crystal, case, method, remark, result, experimental value
gas-phase dissociation Sn(SiH3)2⁺ (rearranged) → Sn(SiH3) + SiH3⁺, -, ωB97M-V//ωB97X-D3(BJ), not checked against measurements, dissociation energy D_0 2.82 eV, -
a-InGaZnO₄ (cooling rate 270 K/ps), "Ga atom (bonded to 4 O; 2.78 Å from the defect) at an O vacancy (charge 0; the missing O was bonded to 3 In and 1 Ga; nearest metals In at 1.5 Å, In at 2.1 Å, In at 2.4 Å, Ga at 2.8 Å and In at 3.7 Å)", HSE06 on r²SCAN geometries, such values missed their lab check; a learned potential made the glass, C_Q (e²qQ/h) of ⁷¹Ga 26.4 MHz, -
amorphous In-Ga-Zn oxide (In:Ga:Zn = 1:2:1), "O atom (bonded to 1 In, 2 Ga and 1 Zn at 1.91 to 2.28 Å), defect-free, quenched sample 1", r²SCAN with semicore states, such values missed their lab check; a learned potential made the glass, ¹⁷O quadrupolar coupling constant C_Q 2.20 MHz, -
breakdown of CCCCC already adsorbed on Al-terminated RuAl(100) into CCCC* and adsorbed C, -, r²SCAN+rVV10//rev-vdW-DF2, not checked against measurements, "energy change of the surface reaction, each species adsorbed on its own 1.02 eV", -
amorphous HfO₂ surface bearing 6.7 OH groups per nm², "reaction HfCl4 → HfCl3* + Cl* at a full inhibitor layer of butylphosphonic acid (bound by BuPO3H2 + OH* → PC4H10O3* + H2O; 3.3 per nm²), supercell area of 1.19 nm²", ωB97M-V//r²SCAN+rVV10, not checked against measurements; a lower path may exist; one patch of a glass that a learned potential made; the top may be a constrained point on the way into the layer, "saddle-point energy relative to the isolated reactants -0.40 eV; transition-state destabilization by the inhibitor (positive if raised), inhibited minus uninhibited surface at their respective best sites 2.15 eV", -
C₂H₅* dissociation to CH₃CH* + H* on the CoSi₂(110) surface exposing both Co and Si, -, optB88-vdW//rev-vdW-DF2, the same calculation in rev-vdW-DF2 missed its lab check, activation energy from the adsorbed reactant 0.65 eV, -
EuGe2-type barium disilicide, -, DFT-PBEsol, -, a 4.034 Å; c-axis length 5.203 Å, "a = 4.061, c = 5.293 Å (polycrystal, powder XRD)"
amorphous In-Ga-Zn oxide (In:Ga:Zn = 4:2:3), "O atom (bonded to 2 In, 1 Ga and 1 Zn; 3.15 Å from the defect) at interstitial H (charge -1; as a hydroxyl; nearest metals In at 2.3 Å, Zn at 2.5 Å, In at 2.6 Å, Zn at 2.8 Å and In at 2.9 Å)", DFT-r2SCAN, "not checked against measurements; a learned potential made the glass; metals trap two of the electrons, and in HSE06 such forms are almost never as stable as charge +1; includes a lasting rearrangement of the glass; without the cell's charged background, about 0.2 eV higher per unit of positive charge; with the core hole its sign may differ", O 1s BE shift (initial state only) vs. mean O BE of the defect-free film 0.57 eV; initial-state O 1s core-level binding energy shift relative to the same atom in the defect-free structure 0.32 eV, -
H/Si(100)-(2×1) (1 H per dimer atom) vs a-SiO₂ (OH density 4.1 nm⁻²), "initial uptake of B2H6 with no inhibitor, precursor gas at 10 Pa", transition-state theory on r²SCAN+rVV10 (no better than guessing on published processes), "this method missed its lab check on sticking probabilities; first steps on ideal surfaces, not a film's selectivity; one patch of a glass that a learned potential made; the slab has a lower form; this approach missed its lab check on selectivity; uptake on H-terminated Si may be too low", log10 of the ratio of the uptake rate on H-terminated Si to that on SiO₂ at 400 °C -3.4; log10 of the ratio of the uptake rate on H-terminated Si to that on SiO₂ at 500 °C -2.8; log10 of the ratio of the uptake rate on H-terminated Si to that on SiO₂ at 600 °C -2.2, -
N_O in amorphous In-Zn oxide (In:Zn = 5:1), at the oxygen site bound to zinc at 1.97 and 2.01 Å and to indium at 2.16 and 2.18 Å prior to defect formation, DFT-HSE06, "a learned potential made the glass; not checked against measurements, and a related check on crystals missed; the RPA puts such levels lower in energy; one site in one model", (+/-) level's depth below the conduction band minimum 0.32 eV, -
the aqueous equilibrium [Ru(H2O)6]²⁺ ⇌ [Ru(OH)(H2O)5]⁺ + H⁺, -, r²SCAN-D4/SMD//B3LYP-D4 with no outer waters and a literature proton hydration energy, the same calculation in ωB97M-V/SMD missed its lab check; the method's mean absolute error on like measurements is 4.0 log units, acidity constant pK_a at 25 °C 9.1, -
t-phase ZrO₂ (P42/nmc) with 12.5% Sm (cation-site basis) and 3.12% compensating O vacancies (O-site basis), "σ = 0, single SQS configuration, Zr₂₈Sm₄O₆₂", DFT-HSE06, "not checked against measurements; the tetragonal cell is distorted, and is tetragonal only on average; the cell is held, and may deform if free", ε_∞ (mean) 4.61, -
metathesis reaction MoF₆ + Al(CH₃)₂Cl → MoClF₅ + Al(CH₃)₂F in the gas phase, -, ωB97M-V//ωB97X-D3(BJ), -, Eckart tunneling correction factor for the highest transition state at 100 °C 1; Eckart tunneling correction factor for the highest transition state at 200 °C 1; Eckart tunneling correction factor for the highest transition state at 300 °C 1; Eckart tunneling correction factor for the highest transition state at 400 °C 1, -
gaseous ZnBrI, name: bromoiodozinc, ωB97M-V//ωB97X-D3(BJ), -, contribution of zinc 4s atomic orbitals to the molecular orbital holding the excess electron in the relaxed anion 52 %; contribution of iodine 5p atomic orbitals to the molecular orbital holding the excess electron in the relaxed anion 18 %; contribution of bromine 4p atomic orbitals to the molecular orbital holding the excess electron in the relaxed anion 13 %; fraction of the relaxed anion's excess-electron orbital outside the occupied free-atom shells 15 %; r_rms of the extra electron's orbital in the relaxed anion 2.3 Å, -
clean NiSi(010) slab (Miller indices referred to the Pnma cell with b shortest), "C atom (bonded to H and 2 C, and to Ni of the surface; one of 2 alike) of intact adsorbed CoCp(CO)2, adsorbate coverage of 0.89 per nm²", RPBE ΔSCF on r²SCAN+rVV10 geometries, "its lab check passed, but had no case like this; the thin slab distorts; the surface is metastable, as it has a lower form; partly dissociated, with a bond stretched by over 18%; a bond of the surface opens", "binding energy of the C 1s photoemission line (zero at the Fermi level, calibrated using one measured line) 283.97 eV", -
SiBr3Cl adsorbed on Si-terminated C54-TiSi2(111), -, rev-vdW-DF2, -, "change in zero-point energy upon adsorption 0.02 eV; q_ads (Bader) -0.04 e; ΔWF on adsorption, 1.36 nm² per adsorbate -0.05 eV; highest harmonic wavenumber of the adsorbate 561 cm^-1", -